Calculations on α-BiNbO<sub>4</sub> with DFT (r2SCAN) yield a V/N of 14.0 Å3/atom. When it is measured, the volume is 13.83 Å³/atom (diffraction).
With DFT (r2SCAN), we obtain for As4 Cr3 Fe1 (P2/m) a V/N of 16.6 Å3/atom.
Calculations on Hf9W4B (P63/mmc) with DFT (r2SCAN) yield a V/N of 19.3 Å3/atom.
Calculations on La4Mg (I4/mmm) with DFT (r2SCAN) yield a V/N of 35.8 Å3/atom.
With DFT (r2SCAN), we obtain for Ga1 In2 Se4 Tl1 (I222) a V/N of 27.5 Å3/atom.
With r2SCAN+rVV10, we obtain for Ga2 Mg1 N4 Sn1 (I-42m) a V/N of 12.5 Å3/atom.
Calculations on Ge5 La8 S1 (I-4) with DFT (r2SCAN) yield a V/N of 28.8 Å3/atom.
With DFT (r2SCAN), we obtain for Ge3 Ti3 V2 (P6<sub>3</sub>/mcm) a V/N of 15.1 Å3/atom.
Calculations on B3 Mn5 (I4/mcm) with DFT (r2SCAN) yield a V/N of 9.1 Å3/atom.
With r2SCAN+D4, we obtain for As1 Se2 (C2) a V/N of 27.0 Å3/atom.
Calculations on Ba3Ga4O9 (P-1) with DFT (r2SCAN) yield a V/N of 16.8 Å3/atom.
With DFT (r2SCAN), we obtain for Co2 Cu1 Ge2 (Pmma) a V/N of 12.6 Å3/atom.
With DFT (r2SCAN), we obtain for 2H-CuScO2 (P63/mmc) a V/N of 12.7 Å3/atom. Experiment gives CuScO2 (P63/mmc) a volume of 12.79 Å³/atom (300 K, diffraction).
With DFT (r2SCAN), we obtain for Ba1 Mg5 Sb4 (P-3m1) a V/N of 29.3 Å3/atom.
Calculations on HfGeO4 (I41/a) with DFT (r2SCAN) yield a V/N of 10.3 Å3/atom. When HfGeO4 (I41/a) is measured, the volume is 10.34 Å³/atom (diffraction).
Calculations on La2 O2 Te1 (I4/mmm) with DFT (r2SCAN) yield a V/N of 22.5 Å3/atom. In experiments on La2 O2 Te1 (I4/mmm), the volume is 22.26 Å³/atom (diffraction).
Calculations on gamma-Y2Si2O7 (P21/c) with DFT (r2SCAN) yield a V/N of 12.9 Å3/atom. Measurements on Y2Si2O7 (C2/m) find a volume of 12.92 Å³/atom (280 K, diffraction).
Calculations on β-ThSiO<sub>4</sub> with DFT (r2SCAN) yield a V/N of 12.4 Å3/atom. Experiment gives it a volume of 12.34 Å³/atom (100 K, diffraction).
With DFT (r2SCAN), we obtain for perovskite EuTiO<sub>3</sub> (Pm-3m) a V/N of 11.9 Å3/atom. As measured, EuTiO3 (Pm-3m) has a volume of 11.91 Å³/atom (diffraction).
With DFT (r2SCAN), we obtain for Ca2 O3 Sr1 (Immm) a V/N of 14.9 Å3/atom.
With r2SCAN+rVV10, we obtain for alpha-Ti<sub>3</sub>AlC<sub>2</sub> a V/N of 12.6 Å3/atom.
Calculations on calcite CaCO<sub>3</sub> (R-3c) with r2SCAN+rVV10 yield a V/N of 12.1 Å3/atom. As measured, it has a volume of 12.26 Å³/atom (diffraction).
With r2SCAN+rVV10, we obtain for As3 Bi1 In4 (P-43m) a V/N of 30.4 Å3/atom.
Calculations on LiTiAl6 (Fm-3m) with DFT (r2SCAN) yield a V/N of 15.6 Å3/atom.
Calculations on Fe2 Si2 Y1 (I4/mmm) with DFT (r2SCAN) yield a V/N of 15.6 Å3/atom.
With DFT (r2SCAN), we obtain for r-TiAl<sub>2</sub> a V/N of 15.7 Å3/atom. Experimentally, TiAl2 (Cmmm) has a volume of 16.09 Å³/atom (diffraction).
Calculations on θ-CuAl<sub>2</sub> with DFT (r2SCAN) yield a V/N of 14.4 Å3/atom. When CuAl2 (I4/mcm) is measured, the volume is 14.96 Å³/atom (diffraction).
Calculations on Ca2 I1 N1 (P6<sub>3</sub>/mmc) with r2SCAN+rVV10 yield a V/N of 22.4 Å3/atom.
Calculations on Ni3 Ti2 Zn1 (P-3m1) with DFT (r2SCAN) yield a V/N of 12.7 Å3/atom.
With DFT (r2SCAN), we obtain for Au3 Bi4 Cs2 (Fmmm) a V/N of 37.4 Å3/atom.
Calculations on Al4 Ge2 Pd1 Y1 (R-3m) with DFT (r2SCAN) yield a V/N of 19.4 Å3/atom.
With DFT (r2SCAN), we obtain for C1 Hf6 N5 (C2/m) a V/N of 11.8 Å3/atom.